{"compound": "TlLaHgBr6", "space_group": "P312", "system": "at 1 GPa", "method": "HSEsol", "computed direct gap E_g,dir [eV]": 2.749}
{"compound": "Cu2Si2S3O3", "space_group": "Pmm2", "method": "rVV10", "DOS near E_F (about ±0.4 eV) [states/eV per atom]": 0.350, "DOS spin polarization near E_F [%]": -5.53, "highest zone-center phonon frequency of the computed cell [cm-1]": 870.7, "maximum spin magnetic moment on a single atom [μ_B]": 0.063}
{"compound": "Rb₄GaI₅", "space_group": "I4", "method": "RS-DDH+SOC", "computed band gap [eV]": 5.12}
{"compound": "K3AlGa2O6", "space_group": "C2/m", "method": "PBEsol", "lowest optical-branch frequency at the BZ center (negative for an imaginary mode) [cm-1]": 124.9, "⟨ε_∞⟩": 3.619, "n_avg (long-wavelength limit, mean over directions)": 1.903}
{"compound": "InAlPAs", "space_group": "R3m", "system": "-0.5% biaxial strain parallel to (0001)", "method": "N12", "computed direct gap E_g,dir [eV]": 1.491}
{"compound": "LiIrSSe", "space_group": "R3m", "method": "MS-PBEl", "ΔE_f [eV/atom]": -0.45}
{"compound": "ZnV2Te4", "space_group": "C2/m", "method": "r²SCAN", "net magnetic moment μ [Bohr magnetons per atom]": 0.57}
{"compound": "Pt₃AuZn₂", "space_group": "P4/mmm", "method": "r²SCAN", "DOS near E_F (about ±0.4 eV) [states/eV per atom]": 0.299}
{"compound": "rutile NbO2", "space_group": "P42/mnm", "method": "MS-PBEl", "average volume per atom [A^3/atom]": 11.9, "lab value": "NbO2 (I41/a): volume 11.69 Å³/atom (diffraction)"}
{"compound": "Mo2PtNi", "space_group": "Pmm2", "system": "on the lattice of Mo2PtAg", "method": "HSE12s", "DOS near E_F (about ±0.2 eV) [states/eV per atom]": 0.560, "Fermi velocity averaged over the Fermi surface [10⁵ m/s]": 4.526}
{"compound": "Ta₂O₅", "space_group": "Pmmn", "system": "+2% strain along the [001] axis, no transverse cell relaxation", "method": "HSE06", "computed band gap [eV]": 4.09, "lab value": "unstrained Ta2O5 (Amm2): band gap 4.0 eV (powder, diffuse reflectance)"}
{"compound": "chalcopyrite MgGeP₂", "system": "under uniaxial strain of +0.8% in the [001] direction", "method": "r2SCAN+D3(BJ)", "average volume per atom [A^3/atom]": 21.8}